Calculated properties

We ran r2SCAN on PrNiGe2 in Cmcm (remark: 4f moments left out) and found that its magnetic moment is 0.00 Bohr magnetons per atom. Measurements on it find a saturation moment per atom of 0.6375 μB (along b, 5 K, SQUID magnetometry at 5 T along the easy b axis). When Ba3Hf2O7 in I4/mmm is calculated with DD-RSH-CAM with spin-orbit coupling, the computed bandgap is 6.41 eV. When NaCl-type InAs is calculated with r2SCAN, the computed bandgap is 0.00 eV. Experimentally, InAs (phase not stated) has a band gap of 0.36 eV (300 K, thermal band gap). We ran r2SCAN on Mg63Zn8SnN48 in P1 and found that its computed bandgap is 0.58 eV. When the (111) surface of K2TiO2(O2) in C2/c is calculated with r2SCAN, the surface formation energy is 0.49 J/m^2. When Y3Ge5Br in I-4m2 is calculated with r2SCAN+rVV10, the compression modulus is 66 GPa. When Sr6NbO8 in Fm-3m is calculated with r2SCAN, the magnetic moment is 0.00 Bohr magnetons per atom. When Nb2O5 in P4_2/m is calculated with r2SCAN, the magnetic moment is 0.00 Bohr magnetons per atom. When BaGeC in Cmcm is calculated with LDA, the volume is 23.2 Å³ per atom. We ran PBEsol on Co3Ir2Zn2Ga4 in P-3m1 and found that its heat of formation is -0.24 eV/atom. We ran r2SCAN on LiCu3 in Pm-3m and found that its magnetic moment is 0.00 Bohr magnetons per atom. We ran r2SCAN on Pt2PbTe in P-6m2 and found that its shear modulus G is 29 GPa and its modulus of elasticity is 80 GPa. We ran r2SCAN on the (010) InGaF4 surface in Pnma and found that its surface formation energy is 0.15 J/m^2. When HgInAsSe in R3m is calculated with r2SCAN+rVV10, the volume is 28.6 Å³ per atom. When CoPt5P in P4/mmm is calculated with r2SCAN, the density ρ is 16.97 g/cm3, the E_hull (compound itself excluded from the hull) is -13 meV per atom, the cohesion energy is 5.52 eV/atom and the DOS at the Fermi level is 0.43 per eV per atom. We ran r2SCAN+U on K3Mn2Si2O8 in P-4 and found that its compression modulus is 52 GPa.